DFT results

Q: What does revPBE give for NiAs-type MnSb (remark: not the ground state)?
A: The electronic DOS in a window of about ±0.2 eV centered on the Fermi energy is 0.940 states/eV per atom, the average electron speed at the Fermi level is 3.759 10⁵ m/s and the maximum atom-resolved spin moment is 3.215 μ_B.
Measurements on it find an ordered moment of 3.3 μB (powder, for Mn, 293 K, form factor extrapolated to H = 0, neutron diffraction).

Task: estimate the TPSS result for D022 Pd3Ta.
Answer: electronic DOS in a window of about ±0.2 eV centered on the Fermi energy 0.358 states/eV per atom and average electron speed at the Fermi level 5.319 10⁵ m/s

Q: What does PBEsol give for monoclinic Cu3PS4 [Pm]?
A: The electronic DOS in a window of about ±0.2 eV centered on the Fermi energy is 0.376 states/eV per atom.

Task: estimate the r2SCAN result for LuIn3 [Pm-3m] (remark: doubtful).
Answer: electronic DOS in a window of about ±0.2 eV centered on the Fermi energy 0.393 states/eV per atom and average electron speed at the Fermi level 8.193 10⁵ m/s

Q: What does LAK give for tetragonal W4CS [I-4m2]?
A: The electronic DOS in a window of about ±0.2 eV centered on the Fermi energy is 0.542 states/eV per atom.

Q: What does PBEsol give for Si5C4Ge [Cm]?
A: The electronic DOS in a window of about ±0.2 eV centered on the Fermi energy is 0.107 states/eV per atom.

Q: What does LDA+SOC give for hexagonal NbP [P-6m2]?
A: The electronic DOS in a window of about ±0.2 eV centered on the Fermi energy is 0.265 states/eV per atom and the average electron speed at the Fermi level is 3.027 10⁵ m/s.

Q: What does PBE give for monoclinic MoWNb2 [P2/m] ((100) in-plane biaxial strain of -2.4%)?
A: The electronic DOS in a window of about ±0.2 eV centered on the Fermi energy is 0.576 states/eV per atom and the average electron speed at the Fermi level is 6.799 10⁵ m/s.

Q: What does PBEsol give for GaAl2 [P-3m1] (+1.5% shear strain between [1-100] and [0001])?
A: The electronic DOS in a window of about ±0.2 eV centered on the Fermi energy is 0.384 states/eV per atom, the energy relative to the unstrained structure is 0.211 meV atom⁻¹ and the tangential stress is 0.202 GPa.

Q: What does PBE give for cubic Pm [Fm-3m]?
A: The electronic DOS in a window of about ±0.2 eV centered on the Fermi energy is 1.384 states/eV per atom, the average electron speed at the Fermi level is 4.376 10⁵ m/s, the polycrystalline shear modulus in the Voigt-Reuss-Hill approximation is 22.01 GPa, the VRH Young's modulus is 55.08 GPa, the C11 is 54.87 GPa and the C12 is 27.94 GPa.

Task: estimate the PBE+D3(BJ) result for NbWS2Te2 [P-6m2].
Answer: electronic DOS in a window of about ±0.2 eV centered on the Fermi energy 0.679 states/eV per atom

Q: What does r2SCAN give for trigonal Sn2AuPd2Cu [P-3m1]?
A: The electronic DOS in a window of about ±0.2 eV centered on the Fermi energy is 0.251 states/eV per atom.

Q: What does PW91 give for tetragonal Fe2YSi2 [I4/mmm] ((001) in-plane biaxial strain of +2%)?
A: The electronic DOS in a window of about ±0.2 eV centered on the Fermi energy is 0.790 states/eV per atom.

Task: estimate the PBEsol result for tetragonal MoGeSi [P4/mmm].
Answer: electronic DOS in a window of about ±0.2 eV centered on the Fermi energy 0.148 states/eV per atom

Task: estimate the PBEsol result for monoclinic MoTiGeSi3 [C2] ((001) in-plane biaxial strain of -0.75%).
Answer: electronic DOS in a window of about ±0.2 eV centered on the Fermi energy 0.416 states/eV per atom, energy relative to the unstrained structure 1.664 meV atom⁻¹ and direction-averaged in-plane stress σip (positive for tension) -2.487 GPa

Task: estimate the LDA (VWN) result for orthorhombic Bi2Ru [Pnnm] (with the lattice vectors of RuSb2).
Answer: electronic DOS in a window of about ±0.2 eV centered on the Fermi energy 0.180 states/eV per atom

Q: What does r2SCAN give for CaF2-type CoSi2 (ε_[111] = +3%, uniaxial)?
A: The electronic DOS in a window of about ±0.2 eV centered on the Fermi energy is 0.331 states/eV per atom, the average electron speed at the Fermi level is 7.625 10⁵ m/s, the energy relative to the unstrained structure is 7.827 meV atom⁻¹ and the tension-positive uniaxial stress is 6.774 GPa.

Task: estimate the PW91 result for beta-FeB (AFM, alternating (010) planes).
Answer: electronic DOS in a window of about ±0.2 eV centered on the Fermi energy 0.844 states/eV per atom and maximum atom-resolved spin moment 1.062 μ_B
In experiments on FeB (Pnma), the ordered moment is 1.1 μB (for Fe, 4 K, magnetisation).

Task: estimate the r2SCAN result for trigonal Al3NiPt [P3m1].
Answer: electronic DOS in a window of about ±0.2 eV centered on the Fermi energy 0.192 states/eV per atom

Task: estimate the PBE+D3(BJ) result for AuSe3 [P4/mmm].
Answer: electronic DOS in a window of about ±0.2 eV centered on the Fermi energy 0.441 states/eV per atom and average electron speed at the Fermi level 11.20 10⁵ m/s

Task: estimate the SCAN result for Sr2TiNbO6 [P4/mmm].
Answer: electronic DOS in a window of about ±0.2 eV centered on the Fermi energy 0.213 states/eV per atom

Q: What does PBEsol give for hexagonal SnMn3 [P63/mmc] ((0001) in-plane biaxial strain of +1.6%) (remark: doubtful)?
A: The electronic DOS in a window of about ±0.2 eV centered on the Fermi energy is 1.001 states/eV per atom and the spin polarization near the Fermi level is 12.71 %.

Task: estimate the PBE result for a two-dimensional crystal of WMoNb2S8.
Answer: electronic DOS in a window of about ±0.2 eV centered on the Fermi energy 0.467 states/eV per atom

Q: What does PBE+SOC give for cubic ZnAg3 [Pm-3m] (remark: doubtful)?
A: The electronic DOS in a window of about ±0.2 eV centered on the Fermi energy is 0.266 states/eV per atom and the average electron speed at the Fermi level is 11.82 10⁵ m/s.

Q: What does LDA give for orthorhombic SnSi3C2Ge2 [Pmm2] (+2.4% equibiaxial strain in (001), other strain components zero)?
A: The electronic DOS in a window of about ±0.2 eV centered on the Fermi energy is 0.264 states/eV per atom.

Task: estimate the PBE result for TaW4C5 [P-6m2].
Answer: electronic DOS in a window of about ±0.2 eV centered on the Fermi energy 0.262 states/eV per atom

Task: estimate the PBE+D3(BJ) result for trigonal MoYSe3 [P3m1] (ε = +1.5% along [11-20], all other strain components zero).
Answer: electronic DOS in a window of about ±0.2 eV centered on the Fermi energy 0.520 states/eV per atom, spin polarization near the Fermi level -2.81 %, maximum atom-resolved spin moment 1.136 μ_B, energy relative to the unstrained structure 1.227 meV atom⁻¹ and tension-positive uniaxial stress 0.883 GPa

Task: estimate the PBEsol result for tetragonal TaHfN2 [P4/mmm].
Answer: electronic DOS in a window of about ±0.2 eV centered on the Fermi energy 0.385 states/eV per atom and average electron speed at the Fermi level 9.414 10⁵ m/s

Task: estimate the PBE result for L12 InPt3 [Pm-3m] (remark: doubtful).
Answer: electronic DOS in a window of about ±0.2 eV centered on the Fermi energy 0.739 states/eV per atom

Task: estimate the PBE+D3(BJ) result for monoclinic Pt2SSe3 [Cm] ((100) in-plane biaxial strain of -0.8%) (remark: doubtful).
Answer: electronic DOS in a window of about ±0.2 eV centered on the Fermi energy 0.197 states/eV per atom

Task: estimate the GFN1-xTB (tight binding) result for rhombohedral SnSi4CGe4 [R3m].
Answer: electronic DOS in a window of about ±0.2 eV centered on the Fermi energy 0.115 states/eV per atom

Task: estimate the PBE result for tetragonal CoFeLi2P2 [P-4m2].
Answer: electronic DOS in a window of about ±0.2 eV centered on the Fermi energy 0.239 states/eV per atom